Computed values

At the r2SCAN level, a neutral vacant Cd site (Va_Cd) (next to 2 S and 2 Se) in Cd3S2Se (Imm2) (30-site supercell) shows a calculated maximum bandgap in the neighbourhood of the Fermi energy of 1.341 eV and a calculated energy gap between occupied and unoccupied states of 1.341 eV.
At the r2SCAN level, a neutral vacant Sn site (Va_Sn) in ordered Sn0.25Ge0.75 (R3m) (28-site supercell) shows a mean outward relaxation of the nearest neighbours around the defect of -0.459 Å and a maximum host-atom displacement of 0.614 Å.
At the PBE level, the (10-10) surface of L11 PtAg (R-3m) (6.5 Å film) shows a specific surface energy of 1.30 J m⁻².
At the PBE level, a neutral vacant Te site (Va_Te) (site 1 of 2) in Zn6SSe3Te2 (P3m1) (36-site supercell) shows a mean outward relaxation of the nearest neighbours around the defect of -0.220 Å and a maximum host-atom displacement of 0.813 Å.
At the PBE level, Hg5SSe2Te2(11-20) surface (R3m) (4.4 Å thick) shows a CBM depth below vacuum of 3.69 eV.
According to PBE, ordered AlSb0.25As0.75 (P-43m) has a hole conductivity effective mass (directional harmonic mean) of 0.192 m₀, an isotropic shear modulus μ (Hill approximation) of 36.37 GPa, a polycrystalline Young's modulus (Hill) of 91.25 GPa, a highest Gamma-point phonon wavenumber of the calculated cell of 376.1 cm-1 and an AlAs–AlSb mixing energy (F-43m endmembers as reference) of 26.58 meV per atom.
According to PBE+D3(BJ), a nanosheet of SbBiSeTe2 (R3m) (2-layer) (remark: doubtful) has a CBM depth below vacuum of 4.44 eV.
According to vdW-DF-cx, a neutral O interstitial in CdCl2-type CdBr2 (R-3m) (36-atom cell) has a calculated maximum bandgap in the neighbourhood of the Fermi energy of 2.395 eV and a calculated energy gap between occupied and unoccupied states of 2.395 eV. When undoped CdBr2 (R-3m) is measured, the optical gap is 4.96 eV (lowest exciton absorption band).
At the PBEsol level, L10 FeNi(110) surface (P4/mmm) (5.2 Å thick) shows a density of states within about 0.2 eV of the Fermi energy of 1.004 states/eV per atom, a spin polarisation near the Fermi level of -61.69 % and a highest spin magnetic moment among all atomic sites of 2.919 Bohr magnetons.
At the PBE+D3(BJ) level, VOCl (Pmmn) shows a lattice parameter along the a axis of 3.324 Å, a unit-cell parameter b of 3.751 Å, a length of lattice vector c of 7.759 Å, a calculated density of 3.515 g/cm^3, an average distance from each atom to its closest neighbor of 2.081 Å and an average layer spacing d_avg of 7.759 Å. Measurements on it find a = 3.78, b = 3.3, c = 7.91 Å (orthorhombic layered oxyhalide (FeOCl type), on the paper's own axes) and a density of 3.44 g/cm³ (FeOCl type, 298 K, pycnometer).
At the LDA level, GaIn2N3 (Cmc21) shows an average volume per atom of 13.8 Å³/atom.
At the PBEsol level, a Pb dopant on a Tl site (Pb_Tl) in a sheet of TlGeF3 (sublattice concentration 1/4) (remark: doubtful) shows an ionization potential of 3.83 eV.
At the PBE level, SnPb2S2Te(11-20) surface (P3m1) (8.7 Å thick) shows a CBM depth below vacuum of 3.47 eV.
According to PET-OMat-S (machine-learned potential), neutral As on the Al site (As_Al) (site 2 of 6) in Al6Sb5As (Pm) (24 atoms per supercell, pure elements as reference) has an energy of formation of 1.24 eV.
At the PBE level, SnPb4S5(11-20) surface (R-3m) (4.2 Å thick) shows a CBM depth below vacuum of 3.12 eV.
According to r2SCAN, Sc3Y2N5(010) surface (Immm) (4.7 Å thick) (remark: doubtful: it includes the strain energy of another functional's geometry) has a specific surface energy of 1.10 J m⁻².